Rb2NaGdCl6 (I4/m)
functional: DFT-r2SCAN
remark: the magnetic order is undecided
largest site-resolved magnetic moment: 6.94 μB
saturation magnetisation μ_0M_s: 0.27 T
magnetic energy difference ΔE = E_other − E_FM (lowest-energy other order): 0.0 meV per magnetic atom

CoPtO3 (C2/m)
functional: r²SCAN+U
largest site-resolved magnetic moment: 2.63 μB
saturation magnetisation μ_0M_s: 0.00 T
magnetic energy difference ΔE = E_other − E_FM (lowest-energy other order): -9 meV per magnetic atom

Zn4MnS5 (P3m1)
functional: DFT-r2SCAN
largest site-resolved magnetic moment: 4.10 μB
saturation magnetisation μ_0M_s: 0.00 T
magnetic energy difference ΔE = E_other − E_FM (lowest-energy other order): -137 meV per magnetic atom

SrCrO2 (Cmcm)
functional: r²SCAN+U
largest site-resolved magnetic moment: 2.84 μB
saturation magnetisation μ_0M_s: 0.00 T
magnetic energy difference ΔE = E_other − E_FM (lowest-energy other order): -196 meV per magnetic atom

ScMnRh2 (Fm-3m)
functional: DFT-PBE
largest site-resolved magnetic moment: 3.69 μB
saturation magnetisation μ_0M_s: 0.82 T
modulus of the electron spin polarization P(E_F): 62 %
magnetic energy difference ΔE = E_other − E_FM (lowest-energy other order): 5 meV per magnetic atom

NaCuF3 (Ibam)
functional: DFT-r2SCAN
largest site-resolved magnetic moment: 0.73 μB
saturation magnetisation μ_0M_s: 0.00 T
magnetic energy difference ΔE = E_other − E_FM (lowest-energy other order): -49 meV per magnetic atom

Fe5O8 (R-3m)
functional: DFT-r2SCAN
largest site-resolved magnetic moment: 3.56 μB
saturation magnetisation μ_0M_s: 0.33 T
modulus of the electron spin polarization P(E_F): 100 %
magnetic energy difference ΔE = E_other − E_FM (lowest-energy other order): -405 meV per magnetic atom

FeF2 (C2/m)
functional: r²SCAN+U
largest site-resolved magnetic moment: 3.50 μB
saturation magnetisation μ_0M_s: 0.64 T
magnetic energy difference ΔE = E_other − E_FM (lowest-energy other order): -13 meV per magnetic atom
expt.: FeF2 (amorphous): saturation moment per atom 1.3 μB (film, approximate; saturated at high field, below 21 K, magnetization); FeF2 (rutile, P42/mnm): ordered moment 4.05 μB (powder, for Fe, neutron diffraction)

PbFeO2 (Imma)
functional: r²SCAN+U
largest site-resolved magnetic moment: 3.41 μB
saturation magnetisation μ_0M_s: 0.00 T
magnetic energy difference ΔE = E_other − E_FM (lowest-energy other order): -59 meV per magnetic atom

LiTi2V2O6 (C2)
functional: DFT-r2SCAN
largest site-resolved magnetic moment: 1.76 μB
saturation magnetisation μ_0M_s: 0.11 T
modulus of the electron spin polarization P(E_F): 46 %
magnetic energy difference ΔE = E_other − E_FM (lowest-energy other order): -238 meV per magnetic atom

K4MnSbCl3 (P4/nmm)
functional: DFT-PBE
largest site-resolved magnetic moment: 3.86 μB
saturation magnetisation μ_0M_s: 0.00 T
magnetic energy difference ΔE = E_other − E_FM (lowest-energy other order): -360 meV per magnetic atom

Fe2ON (Cm)
functional: r²SCAN+rVV10
largest site-resolved magnetic moment: 3.25 μB
saturation magnetisation μ_0M_s: 0.00 T
magnetic energy difference ΔE = E_other − E_FM (lowest-energy other order): -443.2 meV per magnetic atom

Mn5Co3Sb4 (R3m)
functional: DFT-r2SCAN
largest site-resolved magnetic moment: 3.98 μB
saturation magnetisation μ_0M_s: 0.83 T
modulus of the electron spin polarization P(E_F): 20 %
magnetic energy difference ΔE = E_other − E_FM (lowest-energy other order): -50 meV per magnetic atom

K2TcOF4 (P4/mmm)
functional: DFT-r2SCAN
largest site-resolved magnetic moment: 1.43 μB
saturation magnetisation μ_0M_s: 0.00 T

K2UTe3 (C2/m)
functional: DFT-PBE
largest site-resolved magnetic moment: 2.16 μB
saturation magnetisation μ_0M_s: 0.00 T
magnetic energy difference ΔE = E_other − E_FM (lowest-energy other order): -48 meV per magnetic atom

LiCoFeF6 (P321)
functional: r²SCAN+U
largest site-resolved magnetic moment: 4.09 μB
saturation magnetisation μ_0M_s: 0.24 T
magnetic energy difference ΔE = E_other − E_FM (lowest-energy other order): -48 meV per magnetic atom